Simulation summary

Calculations on the (1 1 0) face of zinc telluride (ZnTe) (17.3 Å thick film) with PBE yield a computed minimum vertical band gap of 1.687 eV. Measurements on bulk ZnTe (cubic, F-43m) find a band gap of 2.26 eV (300 K).

With HSE06@PBE, we obtain for a (0 1 0)-oriented AlAs2Ga2Sb surface in Cm (8.4 Å thick film) a computed minimum vertical band gap of 1.705 eV.

With LDA, we obtain for a sheet of gallium(II) telluride (GaTe) in R3m (1-layer-thick film) a computed minimum vertical band gap of 2.013 eV. Experimentally, GaTe (P63/mmc) has a smallest direct gap of 1.45 eV (film, optical transmission).

With PBE, we obtain for the (100) surface of HfTiO4 in P-421m (4.8 Å film) a computed minimum vertical band gap of 3.651 eV.

Calculations on a (0 0 1)-oriented CsGaS2-mC16 surface (13.8 Å thick film) with PBE+D3(BJ) yield a computed minimum vertical band gap of 2.627 eV.

With PBE+D3(BJ), we obtain for BiS3Sb in Cm a computed minimum vertical band gap of 0.686 eV.

Calculations on a sheet of indium monotelluride (InTe) in P63/mmc (2 monolayers) with HSE06@PBE yield a computed minimum vertical band gap of 1.600 eV. In the lab, InTe (P63/mmc) shows a band gap of 2.1 eV (film, 1 layer, scanning tunnelling spectroscopy).

With PBEsol, we obtain for the (11-20) surface of PtSeTe in P3m1 (3.9 Å film) (remark: doubtful: the gap is so narrow that the bands may be crossed or inverted) a computed minimum vertical band gap of 0.644 eV.

With HSE06@PBE, we obtain for a (1 1 0)-oriented cubic cadmium selenide surface in F-43m (4.3 Å thick film) a computed minimum vertical band gap of 2.668 eV. Experiment gives bulk CdSe (zincblende, F-43m) a band gap of 1.67 eV.

With PBE, we obtain for the (001) surface of SnHf3O8 in Immm (6.8 Å film) a computed minimum vertical band gap of 3.166 eV.

With HSE06, we obtain for a (1 1 0)-oriented chalcopyrite silver aluminum disulfide surface (9.9 Å thick film) a computed minimum vertical band gap of 3.223 eV. As measured, bulk AgAlS2 (I-42d) has a band gap of 3.13 eV (single crystal, room-temperature gap).

Calculations on a (1 0 0)-oriented theta-aluminium oxide surface (5.7 Å thick film) with PBE+D3(BJ) yield a computed minimum vertical band gap of 4.412 eV. As measured, bulk Al2O3 (α, R-3c) has a band gap of 8.8 eV (direct).